Calculated properties

Crystal  Space group  experimental value  Functional  Atomic volume [A^3/atom]
CuAg  P4/mmm, tetragonal  -  r²SCAN  14
Zn3BeO4  I-42m, tetragonal  -  r²SCAN  10
HgIn4As4Se  R3m, rhombohedral  -  HSE06+D3  28
Si2Te  Pmmn, orthorhombic  -  vdW-DF-cx  24
Tb3Sb2Te  C2/c  -  r²SCAN+rVV10  29
Sc6In2N  Fm-3m  -  r²SCAN  20
rhombohedral iron(III) fluoride  -  volume = 12.98 Å³/atom (diffraction)  r²SCAN+U  13
MgIn2N2  R-3m, rhombohedral  -  rev-vdW-DF2  15
SrCuScS3  Cmcm  -  HSE06  20
K2HgSnSe4  I-42m, tetragonal  volume = 28.27 Å³/atom (diffraction)  r²SCAN+rVV10  28
Ni2GaAl2  P-3m1  -  r²SCAN  14
Y4GeTe3  Cmmm, orthorhombic  -  r²SCAN+rVV10  28